formula; space group; case; observed; method; remark; result
Cs₃Cl₂Br; P3̄m1, No. 164; S replacing Br (S_Br), 1 of 4 replaced; -; DFT (PBEsol); -; "net spin moment of the cell 1 μB; largest spin moment on one atom 0.873 μB"
wolframite-type scandium orthoniobate; -; -; optical gap 4.8 eV (from a fit with excitons, not a Tauc plot, at room temperature, by diffuse reflectance, on a powder); evGW0@r²SCAN; -; "calculated widest gap near the Fermi level 5.644 eV; calculated gap between filled and empty levels 5.644 eV"
(110) Mg₃Zn₂In surface; P4/mmm, No. 123; 6.9 Å slab; -; HSE06 hybrid DFT; doubtful; density of states within about 0.2 eV of the Fermi level 0.285 states/eV per atom
CaNi3Cu2; P6/mmm; Au substituting for Ni, 1 in 18; -; r2SCAN meta-GGA; -; "lattice constant a 4.930 Å; lattice constant c 3.966 Å; mean distance from the doped site to its 8 nearest neighbours 2.570 Å; change in volume per atom 1.813 %"
Mo₂CrRuN₄; P3̄m1, No. 164; O replacing N (O_N) (next to 3 Mo and 3 Ru), 1 of 16 replaced; -; PBEsol+DMFT; -; "largest lasting moment of a d shell in the paramagnet 1.463 μB; largest instantaneous moment of a d shell 2.344 μB"
Fe2Sc4SiGe3; Cm; -; -; HSE06 hybrid DFT; -; calculated band gap 0.00 eV
Fe₂CoAl; F4̄3m, No. 216; Si replacing Al (Si_Al), 1 of 8 replaced; -; r2SCAN meta-GGA; doubtful; substitution energy -0.36 eV
LaY₂Ni₄Zn₂; C2/m, No. 12; Sc replacing Y (Sc_Y), 1 of 8 replaced; -; mBEEF; doubtful: it includes the strain energy of another functional's geometry; substitution energy 0.00 eV
La₂Pd₂Sn; P4/mbm, No. 127; -; -; DFT (PBEsol); -; density of states within about 0.2 eV of the Fermi level 0.682 states/eV per atom
Y2Sc3InN6; Pmm2; neutral Sc vacancy (site 1 of 3), 24-atom cell; -; r2SCAN meta-GGA; -; "mean outward shift of the defect site's first shell of neighbours 0.141 Å; largest shift of a host atom 0.144 Å"
Mo2Pd3; I4/mmm; (110) surface, 7.7 Å film; -; r2SCAN meta-GGA; -; calculated band gap 0.00 eV
NbW₂MoSe₈; Cm, No. 8; neutral Nb antisite on the W site (Nb_W) (site 2 of 2), 24-atom host supercell; -; r²SCAN+D3(BJ); -; "mean outward shift of the defect site's first shell of neighbours 0.032 Å; largest shift of a host atom 0.035 Å"
(101̄0) Ag₃Te surface; P6₃/mmc, No. 194; 10.7 Å slab; -; HSE06 hybrid DFT; -; calculated band gap 0.32 eV
VMo3Ru12; Imm2; -; -; PET-OMAD-S (machine-learned potential); -; bulk modulus 292 GPa
CrSbSe3; Pnma; Ni substituting for Cr, 1 in 8; -; DFT-LDA; doubtful: it includes the strain energy of another functional's geometry; substitution energy 1.07 eV
BaAg2In2; P4/nmm; (100) surface, 7.2 Å film; -; DFT (PBEsol); -; density of states within about 0.2 eV of the Fermi level 0.735 states/eV per atom
Ga₂AlN₂As; Pm, No. 6; neutral native As interstitial (Asᵢ), 24-atom host supercell; -; DFT-LDA; -; density of states within about 0.4 eV of the Fermi level 0.134 states/eV per atom
YScTl2Te4; P2/m; -; -; revM06; -; "calculated widest gap near the Fermi level 2.248 eV; calculated gap between filled and empty levels 2.248 eV"
ZrTi₃V₂C₆; C2/m, No. 12; Fe replacing vanadium (Fe_V), 1 of 6 replaced; -; HSE06 hybrid DFT; -; "density of states within about 0.4 eV of the Fermi level 0.198 states/eV per atom; spin polarisation near the Fermi level 14.82 %; largest spin moment on one atom 2.794 μB"
CrIr₅; P6̄2m, No. 189; -; -; DFT (PBEsol); -; lowest optical phonon at the zone centre (negative if imaginary) 130.5 cm⁻¹
(100) Rb₂CdSnTe₄ surface; I4̄2m, No. 121; 13.1 Å slab; -; r2SCAN meta-GGA; -; surface energy 0.20 J/m2
CuNi₂TeO₆; R3, No. 146; neutral Ni vacancy (V_Ni) (site 2 of 2), 40-atom host supercell; -; PBEsol+DMFT; -; "largest lasting moment of a d shell in the paramagnet 1.860 μB; largest instantaneous moment of a d shell 1.903 μB"
(112̄0) vanadium(II) sulfide surface; P6̄m2, No. 187; 10.9 Å slab; -; r2SCAN meta-GGA; doubtful; surface energy 0.93 J/m2
Sc5GaN6; C2/m; -; -; HSEsol; -; calculated smallest direct gap 2.369 eV
Zn₂ZrTiSn₂O₁₀; Cm, No. 8; -; -; HSE06 hybrid DFT; -; "hole mass (harmonic mean over directions) 2.245 m_e; energy of mixing from Zn2ZrTi3O10 and Zn2ZrSn3O10 in the Cm structure 17.34 meV/atom"
(001) Pd₆Au₂Ag surface; C2/m, No. 12; 7.9 Å slab; -; EAM (force field); -; surface energy 1.76 J/m2
NbMoSn₂S₈; Pmm2, No. 25; neutral Nb antisite on the Sn site (Nb_Sn) (site 2 of 2), 24-atom host supercell; -; HISS; -; density of states within about 0.4 eV of the Fermi level 0.252 states/eV per atom
RuPS; P2₁/c, No. 14; -; density 6.04 g/cm³ (arsenopyrite type, 298 K, X-ray density); DFT (PBEsol); -; "lattice constant a 5.704 Å; lattice constant b 5.732 Å; lattice constant c 5.775 Å; density 6.178 g/cm³; mean distance to the nearest neighbour 2.259 Å; β of the conventional cell 110.9 °"
(110) RuPdGa₂ surface; Fm3̄m, No. 225; 6.4 Å slab; -; DFT-LDA; -; work function 5.09 eV
FePt₅; P6̄2m, No. 189; -; -; HSE03; -; net magnetic moment 0.95 μB/atom
Ca₂Cu₄Si₃P; P4mm, No. 99; neutral Si antisite on the P site (Si_P), 40-atom cell, μi = μi(pure element); -; DFT-LDA; doubtful: it includes the strain energy of another functional's geometry; formation energy 0.65 eV
LaY₅Bi₆; C2/m, No. 12; -; -; HSE06 hybrid DFT; doubtful: it includes the strain energy of another functional's geometry; formation energy -1.17 eV/atom